First-principles data

## ilmenite NiTiO3 (space group R-3)
PBE+U results
remark: the highest polar mode's
TO phonon wavenumber at the Brillouin zone centre: 665 1/cm

## LuN (space group #225)
r2SCAN+D3 results
a-axis length: 4.720 angstrom
expt.: a = 4.76 Å (powder)

## YCo$_{3}$B$_{2}$ (space group #191)
vdW-DF3-opt2 results
ΔH$_{f}$: -0.53 eV per atom

## Be3Mn4Si3O12S (space group P-43n)
HSE results
computed band gap: 4.75 eV

## half-Heusler ZrNiSn (space group #216)
LDA results
volume per atom: 18.1 Å³ per atom
expt.: volume = 18.91 Å³/atom (diffraction)

## HoIr (space group Pm-3m)
optB88-vdW results
ΔH$_{f}$: -0.97 eV per atom
expt.: formation enthalpy = -161 kJ/mol (298 K, high temperature calorimetry)

## red bronze KMo$_{3}$O$_{9}$ (space group #12)
revTPSS results
computed band gap: 0.76 eV

## α-Co (space group #194)
r2SCAN+rVV10 results
spin contribution to the Co magnetic moment: 1.88 μB
expt.: ordered moment = 1.71 μB (powder, for Co)

## AlB2-type HfB$_{2}$ (space group #191)
vdW-DF-cx results
modulus of elasticity in shear (isotropic): 247 GPa
isotropic Young's modulus: 563 GPa
isotropic Poisson's ratio: 0.139
C$_{11}$: 606 GPa
C$_{12}$: 68.9 GPa
C$_{13}$: 134 GPa
expt.: shear modulus = 228 GPa, Young's modulus = 520 GPa (approximate value), Poisson's ratio = 0.12 (298 K)

## LiZnN (space group F-43m)
r²SCAN results
ΔH$_{f}$: -0.39 eV per atom
expt.: formation enthalpy = -137 kJ/mol (powder, high-temperature oxide melt drop solution calorimetry)

## 413 MAX phase AlTi$_{4}$N$_{3}$
optB86b-vdW results
incompressibility: 206 GPa
expt.: bulk modulus = 216 GPa (MAX phase)

## FeOCl (space group Pmmn)
revPBE+D3 results
remark: D3 may have made this false
a-axis length: 3.368 angstrom
b: 3.679 angstrom
unit-cell edge length c: 7.904 angstrom
expt.: a = 3.79 Å (on the paper's own axes)

## zinc-blende GaN
MS2 results
computed min. direct gap: 1.68 eV
expt.: band gap = 3.3 eV (zincblende, 0 K)

## antifluorite Rb$_{2}$O
r2SCAN+rVV10 results
a-axis length: 6.691 angstrom
expt.: a = 6.74 Å (fluorite, X-ray diffraction)

## cubic PbF$_{2}$
revTPSS results
ΔH$_{f}$: -2.28 eV per atom
expt.: formation enthalpy = -675.99 kJ/mol (beta, 298.15 K)

## AlI$_{3}$ (space group #14)
r²SCAN results
ΔH$_{f}$: -0.77 eV per atom
expt.: formation enthalpy = -75.2 kcal/mol (298 K)

## URu2Si2 (space group I4/mmm)
PBE+D3 results
spin contribution to the U magnetic moment: 1.72 μB
expt.: ordered moment = 0.03 μB (for U, low temperature ordered moment)

## CsDyCdSe$_{3}$ (space group #63)
HSEsol results
a-axis length: 4.221 angstrom
b: 15.893 angstrom
unit-cell edge length c: 10.990 angstrom
expt.: a = 4.242, b = 15.827, c = 11.083 Å (153 K, diffraction, on the paper's own axes)

## NaCaB$_{5}$O$_{6}$(OH)$_{6}$·5H$_{2}$O (space group #2)
BEEF-vdW results
C$_{33}$: 52.5 GPa
C$_{44}$: 14.8 GPa
C$_{66}$: 6.6 GPa

## KBiSe2 (space group R-3m)
vdW-DF-cx results
ΔH$_{f}$: -0.81 eV per atom

## alpha-VIr
rev-vdW-DF2 results
a-axis length: 5.791 angstrom
b: 6.716 angstrom
unit-cell edge length c: 2.798 angstrom
expt.: a = 5.791, b = 6.756, c = 2.796 Å (diffraction, on the paper's own axes)

## LuMnO3 (space group P63cm)
r²SCAN results
ΔH$_{f}$: -3.03 eV per atom

## cubic elpasolite Cs$_{2}$KMnF$_{6}$
vdW-DF-cx results
ΔH$_{f}$: -2.81 eV per atom

## Ba$_{6}$BiB$_{3}$S$_{12}$ (space group #14), structure from r2SCAN with the rVV10 vdW correction
LC-ωPBE results
computed min. direct gap: 8.25 eV